DFT results

L10 IrTi, -2.4% uniaxial deformation along [001] by WC -> volume 14.6 Å³/atom; vs lab value: unstrained IrTi (P4/mmm): volume = 15.21 Å³/atom (diffraction)
ordered In₀.₂₅Ga₀.₇₅P₀.₅As₀.₅ (space group R3m) by r²SCAN -> lattice constant a 4.002 Å, lattice constant c 39.50 Å, density 4.872 g/cm³, mean distance to the nearest neighbour 2.430 Å
GePdTi (space group F4̄3m) by OFR2 -> energy relative to the Pnma structure 58.97 meV/atom
C₁₀H₈N₂S₂ (space group P2₁/c), external pressure of 6 GPa by PET-MAD-S 1.6+D3(BJ) (machine-learned potential) -> volume 8.4 Å³/atom; vs lab value: C10H8N2S2 (P21/c) at ambient pressure: volume = 10.94 Å³/atom (153 K, diffraction)